DFT results

band alignment (HSE06, as a correction to r2SCAN+rVV10) predicts that a (010)-oriented ZnInGa$_{2}$As$_{3}$Te surface (space group Pmn2$_{1}$, #31) has a HSE06 minimum band offset relative to rutile TiO$_{2}$ of -3.24 eV, a hole barrier height from rutile TiO$_{2}$ (HSE06) of -3.24 eV and a ΔE$_{c}$ vs rutile TiO$_{2}$ (HSE06, most stable face) of 0.90 eV.
r2SCAN+rVV10 gives Sc$_{2}$Sn$_{3}$Br$_{12}$ (space group Ia-3d, #230) a volume per atom of 29.4 Å³/atom.
r2SCAN meta-GGA gives BiMgTaO$_{6}$ (space group P4$_{2}$nm, #102) (element: O) a surface oxygen vacancy formation energy of -1.21 eV.
r2SCAN meta-GGA predicts that Ba2CdS2F2 (space group P42/nmc) has an E$_{form}$ of -2.71 eV/atom.
r2SCAN meta-GGA gives a neutral vacant scandium site ($\mathrm{Va_{Sc}}$) in La$_{8}$Sc$_{8}$SbAsSe$_{12}$S$_{8}$Br$_{2}$ (space group P1, #1) a M$_{tot}$(with vacancy) − M$_{tot}$(pristine) of 1 Bohr magnetons.
r2SCAN meta-GGA predicts that a (112)-oriented PdCd$_{15}$Ge$_{8}$Si$_{8}$P$_{32}$ surface (space group P-4, #81) (remark: may be polar) has a surface formation energy of 0.84 J/m2.
r2SCAN+rVV10 predicts that LaInTe (space group P4/nmm) has an E$_{form}$ of -1.17 eV/atom.
r2SCAN+rVV10 gives CuInTe2 (space group P212121) a net magnetization of 0.00 Bohr magnetons per atom.
r2SCAN meta-GGA gives a (2-10)-oriented Na$_{23}$AuSi$_{12}$O$_{36}$ surface (space group P1, #1) a surface formation energy of 0.44 J/m2.
r2SCAN meta-GGA predicts that Ho$_{2}$Zn$_{6}$Si$_{3}$ (space group P-62m, #189) (remark: 4f levels left out) has a calculated E$_{gap}$ of 0.00 eV.
r2SCAN meta-GGA gives Sr3LaBiSe3 (space group I-43m) a crystal density of 5.39 g/cm³, an energy relative to competing phases of 51 meV per atom and a cohesive energy per atom of 4.46 eV/atom.
r2SCAN meta-GGA predicts that Ta$_{14}$HgGa$_{3}$SnC$_{10}$ (space group P3m1, #156) has a crystal density of 13.54 g/cm³, an energy relative to competing phases of 24 meV per atom, a cohesive energy per atom of 7.48 eV/atom and an electronic DOS g(E$_{F}$) of 0.23 per eV per atom.
an optimally tuned hybrid (PBE-based) gives SnOF$_{2}$ (space group Pnma, #62) a tuned short-range exact-exchange admixture of 28.1 % and a spread Ω of the Wannier function used in the optimal tuning of 0.87 Å².
r2SCAN meta-GGA predicts that the (11-21) surface of LiB2 (space group P6/mmm) has an electron work function of 2.81 eV.
r2SCAN+rVV10 predicts that rhombohedral zinc thioindate has a volume per atom of 22.7 Å³/atom. Experimentally, ZnIn2S4 (R3m) has a volume of 22.65 Å³/atom (diffraction).
DFT (PBEsol) predicts that ordered Hf$_{0.5}$Ti$_{0.5}$C (space group R-3m, #166) has an incompressibility of 254 GPa.